Within vdW-DF-cx, CsCl-type TlBr (space group Pm-3m) is found to have a bulk modulus of 26 GPa. Experimentally, it has a bulk modulus of 22.25 GPa (CsCl type, single crystal, 298 K, adiabatic, ultrasonic pulse). Cu was studied in r²SCAN+rVV10, where its bulk modulus equals 172 GPa. When Cu (Fm-3m) is measured, the bulk modulus is 140 GPa (cold-drawn). tongbaite (Cr3C2) was studied in rVV10, where its bulk modulus equals 309 GPa. Measurements on it find a bulk modulus of 292 GPa (powder, synchrotron XRD in a diamond anvil cell to 44.5 GPa). MnP-type CoP was studied in BLYP, where its bulk modulus equals 153 GPa.